Within r2SCAN, Fe9Mo3Co2 [Amm2] (at a pressure of 15 GPa) (remark: doubtful) is found to have an a-axis length of 4.053 Å, a unit cell dimension b of 4.051 Å, a cell length c of 19.89 Å, a density of 9.239 g/cc, a mean nearest-neighbor separation of 2.459 Å and a minimum first-shell distance around Mo of 2.467 Å.
PbSiAs2 [I-42d] was studied in LAK, where its computed E_gap equals 0.15 eV.
Sc8Fe3RuPd4 [I4/mmm] (+0.5% uniaxial strain parallel to [001]) was studied in PBEsol, where its computed E_gap equals 0.00 eV.
MgZn5S4Te2 [R3] was studied in PET-OMat-S (machine-learned potential), where its single-crystal elastic constant C44 equals 19.34 GPa, its Poisson's ratio (Voigt–Reuss–Hill average) equals 0.308, its polycrystalline P-wave velocity equals 4.500 km/s, its transverse elastic wave velocity in the polycrystal equals 2.372 km/s and its Debye temperature from elastic constants equals 275.0 K.
TiNb4 [C2/m] (-1.6% uniaxial strain along [100]) was studied in vdW-DF-cx, where its DOS within ~0.2 eV of EF equals 1.514 states/eV per atom.
Within PET-OMat-S (machine-learned potential), Ti4Ir2Co [R-3m] is found to have an E_f of -0.61 eV per atom.
Within MACE-MPA-0 (machine-learned potential), Cs2LiOsC6N6 [Fm-3m] is found to have an E_f of -0.31 eV per atom.
Within PET-OMAD-S (machine-learned potential), wolframite-type InVO4 (biaxial ε∥ = +2.4%, (001) plane) is found to have an average volume per atom of 11.3 Å³ per atom. When unstrained InVO4 (Cmcm) is measured, the volume is 13.53 Å³/atom (diffraction).
Within LDA, PdO2F2 [P-1] is found to have an electron effective mass m* of 1.94 mₑ.
ZrFeRhIn [F-43m] was studied in r2SCAN, where its DOS within ~0.2 eV of EF equals 0.183 states/eV per atom, its average Fermi velocity equals 2.291 10⁵ m/s, its Voigt–Reuss–Hill shear modulus equals 94.87 GPa, its aggregate Young's modulus Y (VRH) equals 241.6 GPa, its single-crystal elastic constant C11 equals 290.4 GPa and its single-crystal elastic constant C12 equals 121.5 GPa.
Within r2SCAN+D3(BJ), PdSnS4 [P2/m] is found to have a computed minimum vertical band gap of 0.636 eV.
Within r2SCAN, Bi2Ge3O9 [P63/m] (biaxial ε∥ = +1%, (0001) plane) is found to have an a-axis length of 7.063 Å, a cell length c of 9.835 Å, a density of 6.095 g/cc, a mean nearest-neighbor separation of 1.802 Å, a minimum first-shell distance around Ge of 1.739 Å and a maximum first-shell bond length around germanium of 1.781 Å. Measurements on unstrained Bi2Ge3O9 (P63/m) find a = 7.006, c = 9.786 Å (diffraction).
Within SOGGA11, Mo3WO12 [Cm] (+3% biaxial strain in the (001) plane, other dimensions held) (remark: doubtful) is found to have an electron effective mass m* of 1.34 mₑ.
MnGa [I-4m2] was studied in PBEsol (remark: not the ground state), where its average volume per atom equals 13.9 Å³ per atom.
Within r2SCAN, CoCu3 [Cmcm] (spins up-down-up-down) (remark: doubtful) is found to have a total energy relative to the calculation initialised with parallel magnetic moments of 191.4 meV per Co atom.
FeCo2Rh [C2/m] was studied in PBEsol+DMFT, where its long-time d-shell moment in the paramagnet (maximum over sites) equals 1.886 μ_B, its largest unscreened (instantaneous) d-shell local moment equals 2.445 μ_B and its mass enhancement m*/m equals 2.723.